Simulation summary

compound	space group	system	method	remark	result	experiment
hexagonal tungstia	P6/mmm	-0.8% uniaxial strain along [0001]	PET-OMAD-S (machine-learned potential)	-	strain energy 1.755 meV/atom; uniaxial normal stress (compression negative) -4.715 GPa	-
α-gallium mononitride	-	+1% biaxial strain in the (0001) plane	GW (G0W0@PBE)	-	calculated electronic band gap 2.7 eV	unstrained GaN (2H, P63mc): band gap 3.4 eV
TiPt₂CoSi₄	Pm	-0.75% uniaxial strain along [010]	r²SCAN	-	density of states within about 0.2 eV of the Fermi energy 0.314 states/eV per atom	-
Ba₂ZrSnO₆	P4/mmm	-2.4% biaxial strain in the (001) plane	LDA	-	volume 14 Å^3/atom	-
Sc3AlN4	P21/m	-	mBJ	doubtful	electron band mass 0.40 m_e	-
Na₂Nb₃S₆Te	P6̄2m	-	GGA-PBEsol	-	volume 20 Å^3/atom	-
VWGe₂Si₂	Amm2	-	r²SCAN	-	volume 14 Å^3/atom	-
InGa₅Se₆	Cm	-	PBE+D3(BJ)	-	volume 25 Å^3/atom	-
Pt₃PdSi₄	Pm	+3.6% biaxial strain in the (100) plane	SevenNet-l3i5 (machine-learned potential)	-	volume 16 Å^3/atom	-
In₅Ga₃Se₆S₂	P3m1	-	PBE+D3(BJ)	-	calculated E_g^dir 0.523 eV	-
AgGaSi	F4̄3m	-	PET-OMat-S (machine-learned potential)	-	minimum optical phonon frequency ω_min at the Γ point (imaginary modes negative) 102.8 1/cm	-
Li₄SrSe₂I₂	P4/mmm	+4.5% shear strain between [001] and [100]	GGA-PBEsol	-	calculated electronic band gap 2.0 eV	-
Ag₆ZnIn	P4/mmm	-	PET-OMAD-S (machine-learned potential)	-	formation energy 0.0 eV atom⁻¹	-
SrCaNCl	R3m	+1.2% biaxial strain in the (0001) plane	GGA-PBE	-	minimum optical phonon frequency ω_min at the Γ point (imaginary modes negative) 103.7 1/cm; direction-averaged optical dielectric constant 4.653	-
LaAl₄	I4/mmm	-	PET-OMat-S (machine-learned potential)	without LO-TO splitting	ω_max(Γ) 364 1/cm	-
Hf₃Sn₃N₈	P6̄	on the lattice of Ge3Sn3N8	GGA-PBE	-	minimum optical phonon frequency ω_min at the Γ point (imaginary modes negative) -223.8 1/cm	-
Hf4ZrN5	R-3m	-	GGA-PBEsol	-	formation energy -2.0 eV atom⁻¹	-
Pd₂AgSn₂	P3m1	-	r²SCAN	-	density of states within about 0.2 eV of the Fermi energy 0.298 states/eV per atom	-
RuCuAl4	P4/mmm	-	PET-OMAD-S (machine-learned potential)	-	volume 16 Å^3/atom	-
Ag2Cu2Al	R3m	+3.6% uniaxial strain along [0001]	rSCAN	-	calculated electronic band gap 0.0 eV	-
Fe5Co3B4	Cm	-0.8% biaxial strain in the (010) plane	LDA	doubtful	total magnetic moment per atom 0.8 μB/atom	-
Cd₃Hg₂S₂Te₃	Cm	-1.5% biaxial strain in the (001) plane	HSE	doubtful: it includes the strain energy of another functional's geometry	strain energy 10.47 meV/atom	-
hcp Ag	P63/mmc	+0.75% biaxial strain in the (11-20) plane	GGA-PBEsol	-	volume 17 Å^3/atom	unstrained Ag (P63/mmc): volume 17.81 Å³/atom (diffraction)
WMo₂	Fmmm	+1% uniaxial strain along [010]	GGA-PBE	-	d_max from W to its first coordination shell 2.763 Å; average transverse strain -0.309 %	-
Ta₂VN₃	P6̄	-1.5% biaxial strain in the (0001) plane	PET-OMat-S (machine-learned potential)	-	volume 11 Å^3/atom	-
CaCO₃ (calcium carbonate)	Pnma	+0.8% biaxial strain in the (001) plane	GGA-PBE	-	volume 13 Å^3/atom	unstrained CaCO3 (Pnma): volume 12.53 Å³/atom (diffraction)
InTe	-	sheet, on the lattice of InSe	HSE06@PBE	-	CBM depth below vacuum 3.2 eV	-
NbN	Fm-3m	-	WC	without LO-TO splitting	ω_max(Γ) 401 1/cm	-
WS₂ (tungsten(IV) sulfide)	P6₃/mmc	+3% shear strain between [11-20] and [0001]	PBE+D3(BJ)	-	m_h* (harmonic average over directions) 0.634 m_e; strain energy 1.040 meV/atom; tangential stress 0.618 GPa	WS2 (single layer, P63/mmc): hole mass 0.4 m_e (monolayer, film, 110 K, ARPES)
SrLu2Mn2O7	C2/m	-	r²SCAN	-	maximum local spin moment 3.790 Bohr magnetons	-
Hg₃S₂Se	I4̄m2	-	LDA	-	formation energy -0.2 eV atom⁻¹	-
Cd₂HgS₃	P3m1	-	PET-OMat-S+D3(BJ) (machine-learned potential)	-	modulus of rigidity (Hill average) 16.23 GPa; Hill-averaged Young's modulus 44.52 GPa; C11 85.55 GPa; C12 46.39 GPa; C13 41.40 GPa; C33 90.27 GPa	-